First-principles data

Within PET-OMAD-S (machine-learned potential), Vac_Pd^0 in Ag2PdO2 (space group Immm) (35-atom simulation cell, with respect to the elemental phases) is found to have a defect formation enthalpy ΔHf of 0.86 eV.
NiAs-type MgTe(10-10) (space group P6_3/mmc) (14.7-Å-thick slab) was studied in AM05, where its electron affinity equals 4.30 eV.
fluorite-type SrCl2(111) (12.0-Å-thick slab) was studied in PW91 (remark: doubtful: it includes the strain energy of another functional's geometry), where its surface energy per unit area equals 0.13 J/m².
Within LDA, pyrite-type PdSe2(001) (6.1-Å-thick slab) is found to have a calculated band gap of 0.00 eV. Measurements on bulk PdSe2 (distorted pyrite-type orthorhombic, Pbca) find a band gap of 0.4 eV.
Within PET-OMat-S (machine-learned potential), ScNiSi(010) (space group Pnma) (6.0-Å-thick slab) is found to have a surface energy per unit area of 1.81 J/m².
Within revTPSS, gamma-Ni (remark: doubtful: the cell isn't fully relaxed) is found to have an electronic DOS in a window of about ±0.4 eV centered on the Fermi energy of 1.374 states/eV per atom, an electron spin polarization in an energy window around EF of -69.76 % and a largest on-site spin moment of 0.657 μB. Measurements on it find an ordered moment of 0.62 μB (for Ni, neutron scattering).
A two-dimensional crystal of tetragonal SnO (4 layers thick) was studied in PBE, where its calculated minimum vertical band gap equals 1.794 eV. In the lab, bulk SnO (P4/nmm) shows a smallest direct gap of 2.27 eV.
Within PBE, C11b WSi2(101) (11.9-Å-thick slab) is found to have a calculated band gap of 0.00 eV. When WSi2 (hexagonal, P6222) is measured, the band gap is 0.4 eV (film, thermal gap from intrinsic region above 800 K, metastable phase, sheet resistivity vs temperature).
Nb_Ta in TaP (space group I4_1md) (substitution level 1/18) was studied in HSE06, where its calculated occupied-unoccupied gap equals 0.000 eV.
Within SevenNet-l3i5 (machine-learned potential), the (100) surface of YRu2Si2 (space group I4/mmm) (6.2 Å film) is found to have a surface energy per unit area of 2.16 J/m².
Within MACE-MPA-0 (machine-learned potential), N substituting for O (site 1 of 3) in ZnSe2O5 (space group Pbcn) (1 in 20) is found to have a ΔE_sub of 3.36 eV.
ordered Hf0.5Zr0.5SnO4 (space group I-4) was studied in PBE, where its density equals 7.517 g cm⁻³, its lattice constant a equals 5.121 Å, its unit cell dimension c equals 10.70 Å, its average distance between Hf and its 4 nearest neighbours equals 2.129 Å and its average distance between Sn and its 4 nearest neighbours equals 2.007 Å.
Within PBE0@PBE, O_i^0 in AlAsO4 (space group I-4) (30 atoms/cell) is found to have a calculated widest gap in the density of states around EF of 5.794 eV and a calculated occupied-unoccupied gap of 5.794 eV.
Within LDA, Sb2Se2Te (space group R-3m) is found to have a calculated occupied-unoccupied gap of 0.086 eV.
Al_Ga^0 in AlGaO3 (space group R3c) (40 atoms/cell) was studied in r2SCAN, where its avg. 1NN radial relaxation around the defect (+ outward, − inward) equals -0.051 Å and its largest displacement of a host atom equals 0.066 Å.
ordered Sb2Se1.5Te1.5 (space group Pmn2_1) was studied in PBE+D3(BJ) (remark: doubtful: the k-points may have missed a band edge, or a crossing of bands), where its electron band mass equals 0.17 m_e.
Within PBE+D4, monoclinic Ga2O3(100) (12.1-Å-thick slab) is found to have an electron affinity of 5.05 eV. Experiment gives the (100) surface of Ga2O3 (C2/m) an electron affinity of 4 eV (single crystal, (100) face, photoemission spectroscopy).
Co4Pt2Ni (space group C2/m) was studied in EAM (force field), where its minimum optical phonon frequency ω_min at the Γ point (imaginary modes negative) equals 78.08 cm⁻¹.
In3PAs2 (space group Imm2) was studied in TPSS (remark: doubtful: it includes the strain energy of another functional's geometry), where its heat of formation equals -0.19 eV/atom.
Within HSE03, a two-dimensional crystal of ZrSnS2Se2 (space group Pm) (2 layers thick) (remark: doubtful) is found to have an electron affinity of 6.16 eV.
LiCuIn2Se4 (space group I-4) was studied in PBE, where its calculated widest gap in the density of states around EF equals 0.513 eV and its calculated occupied-unoccupied gap equals 0.513 eV. In the lab, LiCuIn2Se4 (alloy, I-42d) shows a band gap of 1.5 eV.
Within PBE, BaSrF2Cl2 (space group Imma) is found to have an electron band mass of 0.59 m_e.
AgBiAsI(11-20) (space group R3m) (6.2-Å-thick slab) was studied in PBE, where its electron work function equals 4.20 eV.
Within PET-OMat-S (machine-learned potential), RhCo (space group P-6m2) is found to have a bulk modulus B0 of 140 GPa.
Within PET-OMat-S+D3(BJ) (machine-learned potential), zinc blende BAs(110) (8.5-Å-thick slab) is found to have a surface energy per unit area of 1.90 J/m².
Within PBEsol, FeB-type HfSi(100) (space group Pnma) (13.6-Å-thick slab) is found to have a nearest-neighbor distance averaged over all atoms of 2.551 Å, a geometric slab thickness excluding atomic radii of 12.05 Å and a smallest interatomic separation of 2.424 Å.
Sb_Pb in a sheet of PbBr2 (dopant: Sb, 6.25%) was studied in PBE, where its valence band maximum below the vacuum level equals 4.50 eV.
N_O (next to 4 Y) in LaYO3 (space group P-3m1) (dopant: N, 5.56%) was studied in PBEsol, where its M_tot per cell equals 1 μB and its largest on-site spin moment equals 0.532 μB.
Within PBEsol, Co2InSb(100) (space group P2_1) (9.9-Å-thick slab) is found to have a surface energy per unit area of 1.33 J/m².
Within PBEsol, MnP-type IrSi(001) (12.5-Å-thick slab) is found to have a surface energy per unit area of 2.50 J/m².
NaLuO2(001) (space group I4_1/amd) (10.1-Å-thick slab) was studied in PW91 (remark: doubtful: it includes the strain energy of another functional's geometry), where its surface energy per unit area equals 0.75 J/m².
Within PBEsol, ordered Mg0.2Cd0.4Zn0.4Te(11-20) (space group R3m) (4.5-Å-thick slab) is found to have an electron affinity of 3.21 eV.